Calculated properties

crystal & symmetry & system & method & remark & result & measured \\
\hline
MgCdAl2Ga2O8 & Imm2 & - & DFT (PBEsol) & - & energy of formation -2.39 eV per atom & - \\
Cu2CdTiS4 & I-42m & - & DFT (PBEsol) & - & bulk modulus 83 GPa & - \\
BaH2 & Pnma & (010) surface, 6.2 Å film & optB88-vdW & doubtful: it includes the strain energy of another functional's geometry & surface energy 0.64 J/m² & - \\
ordered Sn$_{0.125}$Si$_{0.875}$ & Cmm2, no. 35 & - & DFT (PBEsol) & - & lattice constant a 3.927 Å; lattice constant b 9.507 Å; lattice constant c 9.779 Å & - \\
Ni3Ga & Pm-3m & (111) surface, 8.3 Å film & DFT (PBE) & - & work function 4.78 eV & - \\
β-AlH$_3$ & - & neutral missing Al atom, 64-atom simulation cell & r2SCAN+D3(BJ) & doubtful & net spin moment of the cell 1 μB & - \\
GaTe & - & neutral Te-on-Ga antisite defect in a sheet, 36-atom supercell at +2.4% equibiaxial in-plane strain, tellurium-rich environment & DFT (LDA) & doubtful: it includes the strain energy of another functional's geometry & defect formation energy 1.62 eV & - \\
BiS$_3$Sb$_3$Se$_2$Te & Cm, no. 8 & - & PET-OMAD-S+D3(BJ) (machine-learned potential) & - & volume 24.7 Å³ per atom & - \\
InPd$_3$ & - & film with its surfaces parallel to the (100) planes, t$_{film}$ ≈ 8 Å, surface ∥ parent {110}_tet, Mg replacing the outermost In & DFT (PBE) & - & work function 4.28 eV & - \\
SSeSn & P2$_1$/m, no. 11 & two-dimensional crystal, 3 monolayers & HSE06@PBE & - & theoretical band gap 1.40 eV & SSeSn (alloy, P-3m1): band gap = 1.59 eV (nanostructure, diffuse reflectance) \\
ordered In$_{0.5}$Ga$_{0.5}$P$_{0.5}$As$_{0.5}$ & - & film with its surfaces parallel to the (11$\bar{2}$0) planes, ca. 8 Å thick, in the ordered crystal's own setting & DFT (PBE) & - & electron affinity 3.74 eV & - \\
NaSbSeTe & R3m, no. 160 & - & PBE+D3(BJ) & - & theoretical smallest direct gap 1.235 eV & - \\
(100)-oriented ordered Si$_{0.5}$Ge$_{0.5}$ surface & Iba2, no. 45 & H-terminated 10.2 Å slab & rev-vdW-DF2 & doubtful: it includes the strain energy of another functional's geometry & surface energy relative to the bulk and H2 molecules 0.377 J/m² & - \\
ordered Hf$_{0.25}$Zr$_{0.25}$Ti$_{0.5}$O$_2$ & Imm2, no. 44 & Pd dopant on a Ti site (site 2 of 2), on 1 of 6 sublattice sites & DFT (PBEsol) & - & lattice constant a 6.672 Å; lattice constant b 6.664 Å; lattice constant c 6.187 Å; mean distance from the doped site to its 6 nearest neighbours 2.007 Å; change in volume per atom 0.220 % & - \\
CsF$_4$V & P$\bar{6}$2m, no. 189 & - & DFT (PBEsol) & - & volume 17.3 Å³ per atom & - \\
ordered Ni$_2$Ge$_{0.5}$Si$_{0.5}$ & - & film with its surfaces parallel to the (010) planes, thickness ≈ 10 Å, indices referred to the ordered cell, Ti substituted for the outermost Ge & DFT (PBE) & - & density of states within about 0.2 eV of the Fermi level 0.658 states/eV per atom & - \\
ordered HfTe$_{1.5}$S$_{1.5}$ & - & Se dopant on a Te site (site 3 of 3) in a sheet, biaxially strained in plane by +1%, doped at 1 in 12 & DFT (PBE) & - & work function 4.81 eV & - \\
ordered Sb$_2$Te$_{2.5}$Se$_{0.5}$ & P1, no. 1 & neutral Se-on-Sb antisite defect (site 2 of 4), 30-atom simulation cell & PBE+D3(BJ) & - & mean outward shift of the defect site's first shell of neighbours 0.052 Å; largest shift of a host atom 0.390 Å & - \\
(11$\bar{2}$0)-oriented C$_2$SiV surface & P3m1, no. 156 & 4.7 Å slab & MACE-MPA-0 (machine-learned potential) & - & surface energy 2.05 J/m² & - \\
CsRbCl2 & P4/mmm & S substituting for Cl, 1 in 16 & DFT (PBEsol) & - & lattice constant a 5.640 Å; lattice constant c 4.010 Å; mean distance from the doped site to its 8 nearest neighbours 3.473 Å; change in volume per atom 0.288 % & - \\
Al$_2$Cu$_2$Rh & R3m, no. 160 & - & DFT (r2SCAN) & - & lattice constant a 2.749 Å; lattice constant c 30.61 Å & - \\
(100)-oriented rutile O$_2$Sn surface & - & 11.9 Å slab & PBEsol+D3 & - & electron affinity 6.56 eV & O2Sn (P42/mnm): electron affinity = 4.8 eV \\
(110)-oriented LiMgPdSn-type AlCoFeV surface & - & 8.0 Å slab & DFT (PBEsol) & - & mean distance to the nearest neighbour 2.358 Å; distance between the film's outermost nuclei 6.437 Å; shortest distance between two atoms 2.286 Å & - \\
As$_2$Ga$_3$In$_3$P$_3$Sb & Cm, no. 8 & - & DFT (PBEsol) & - & density 5.091 g/cm³; mean distance to the nearest neighbour 2.475 Å; lattice constant a 21.41 Å; lattice constant b 4.101 Å; lattice constant c 6.821 Å; β of the conventional cell 90.02 ° & - \\